DFT results

Crystal; Symmetry; Case; Theory; Remark; Result; measured
Zr2IrCo3; R-3m; -; HSE06 hybrid DFT; -; calculated E_g 0.00 eV; -
Al2Ga2SbAs3; Pmm2, no. 25; -; DFT (PBEsol); -; "polycrystalline longitudinal elastic wave velocity v_l 4.986 km s⁻¹; polycrystalline transverse sound velocity 2.842 km s⁻¹; Debye temperature (elastic) 325.1 K"; -
KCuTe; Cmcm, no. 63; -; HSE03; "doubtful: it relaxed to a cell whose proportions differ from the given one's by over 8%; without LO-TO splitting"; top zone-centre optical mode 268 1/cm; -
BaGa; Imma, no. 74; -; DFT (PBEsol); -; cell volume per atom 29.8 Å^3/atom; -
GaAlAs2; P3m1; +1.5% biaxial strain in the (0001) plane, other dimensions held; HSE06 hybrid DFT; -; calculated lowest direct band-gap energy E_dir 1.381 eV; -
CaAl2C2; P-3m1; -; DFT-LDA; -; conduction-band effective mass 0.38 m_0; -
CaTa2O6; P4/mmm, no. 123; -; r2SCAN meta-GGA; doubtful; hole conductivity effective mass (directional harmonic mean) 1.498 m_0; -
Pd2Au; I4/mmm; -; RPA@r2SCAN; -; formation energy per atom -0.04 eV per atom; -
MgZn2O3; Immm, no. 71; -; PBEsol on HSE06 bands+SOC; -; directionally averaged electron mobility at 300 K 295.1 cm²/Vs; -
AgInTe2; R3m, no. 160; -; HSE06 hybrid DFT; doubtful: it includes the strain energy of another functional's geometry; relative energy E_rel (reference: I-42d structure) 70.35 meV atom⁻¹; -
MoAl5; P6322; -; PET-OMAD-S (machine-learned potential); -; bulk modulus K 127 GPa; -
fluorite-type PtAl2; Fm-3m; -; HSE06 hybrid DFT; -; cell volume per atom 17.2 Å^3/atom; volume = 17.20 Å³/atom (diffraction)
YPdAlSi2; I-4m2, no. 119; -; r2SCAN+rVV10; -; calculated E_g 0.00 eV; -
BaMg2Se2S; Imm2, no. 44; -; HSE06 hybrid DFT; -; calculated E_g 2.60 eV; -
TaPtCu4; F-43m, no. 216; -; MS1; -; average DOS within approximately ±0.2 eV of the Fermi level 0.518 states/eV per atom; -
Hf2Zr2GeSi; C2, no. 5; -; r2SCAN+D3(BJ)-ATM; -; "average DOS within approximately ±0.4 eV of the Fermi level 0.463 states/eV per atom; ΔH_mix relative to Hf4GeSi (I422) and Zr4GeSi (I422) 3.282 meV atom⁻¹"; -
B2PAs; Pmc2_1, no. 26; -; mBJ; -; calculated E_g 1.54 eV; -
BiNbO4; C2/c, no. 15; +1% biaxial strain in the (001) plane; DFT (PBEsol); -; calculated lowest direct band-gap energy E_dir 2.671 eV; BiNbO4 (P-1): optical gap = 3.36 eV (at an unstated temperature, by diffuse reflectance, on a polycrystal)
NbVO5; Pmn2_1, no. 31; +2.4% biaxial strain in the (001) plane; vdW-DF3-opt1; -; cell volume per atom 13.4 Å^3/atom; -
Y2TiNbGe2; P-4m2; -; r2SCAN meta-GGA; -; cell volume per atom 21.1 Å^3/atom; -
Nb2RuNi; P4/mmm; -; HSE06 hybrid DFT; -; "second-order elastic constant C13 211.5 GPa; second-order elastic constant C33 326.0 GPa; second-order elastic constant C44 90.90 GPa; isotropic Poisson ratio (VRH) 0.388; polycrystalline longitudinal elastic wave velocity v_l 5.586 km s⁻¹; polycrystalline transverse sound velocity 2.393 km s⁻¹"; -
Ti3NbAl4; Pm, no. 6; -; HSE06 hybrid DFT; -; "average DOS within approximately ±0.4 eV of the Fermi level 0.412 states/eV per atom; G_H 80.11 GPa; Hill Young's modulus E_H 200.5 GPa; frequency of the highest optical mode at Γ in the computed cell 376.3 1/cm; ΔH_mix relative to TiAl (Pnma) and NbAl (Pnma) -11.86 meV atom⁻¹; isotropic Poisson ratio (VRH) 0.251"; -
Sb2S3; P2_1/c, no. 14; -0.8% biaxial strain in the (010) plane; HSE06+D3(BJ); -; calculated lowest direct band-gap energy E_dir 2.291 eV; unstrained Sb2S3 (Pnma): smallest direct gap = 1.72 eV (single crystal, optical absorption)
B7P2Bi3Sb2; R3m, no. 160; at 5 GPa; HSE06 hybrid DFT; -; calculated lowest direct band-gap energy E_dir 0.942 eV; -
K2TlAsI6; R3, no. 146; -; r2SCAN+D4; -; "lowest optical-branch frequency at the BZ center (negative for an imaginary mode) 27.99 1/cm; orientationally averaged electronic relative permittivity ε_r,∞ 5.558; zero-frequency electronic refractive index (directional average) 2.357"; -
Sc2ZnO4; R3m, no. 160; -; r2SCAN+D3(BJ); without LO-TO splitting; top zone-centre optical mode 671 1/cm; -
La3CaAu; Pm-3m, no. 221; -; MACE-MPA-0 (machine-learned potential); -; "G_H 10.04 GPa; Hill Young's modulus E_H 27.45 GPa; second-order elastic constant C11 51.59 GPa; second-order elastic constant C12 25.74 GPa; second-order elastic constant C44 8.48 GPa; isotropic Poisson ratio (VRH) 0.367"; -
V5Si; R-3m, no. 166; -; HSE06 hybrid DFT; "doubtful: the cells may differ in a second way, such as a distortion that only some of them made, so their differences needn't come from the stated change; without LO-TO splitting"; top zone-centre optical mode 524 1/cm; -
Sc2Ni2Ge; Immm, no. 71; +3% biaxial strain in the (010) plane; r2SCAN meta-GGA; -; lowest optical-branch frequency at the BZ center (negative for an imaginary mode) 117.8 1/cm; -
Pb2Sn2Se2STe; Pmmm, no. 47; -; MACE-MPA-0 (machine-learned potential); -; cell volume per atom 29.6 Å^3/atom; -
Na2LaBiTe4; P2/m, no. 10; -; r2SCAN meta-GGA; -; "lowest optical-branch frequency at the BZ center (negative for an imaginary mode) 34.40 1/cm; orientationally averaged electronic relative permittivity ε_r,∞ 8.533; zero-frequency electronic refractive index (directional average) 2.921"; -
MgMn4Se2Te3; I-4m2, no. 119; -; r2SCAN meta-GGA; -; net magnetic moment μ 2.00 Bohr magnetons per atom; -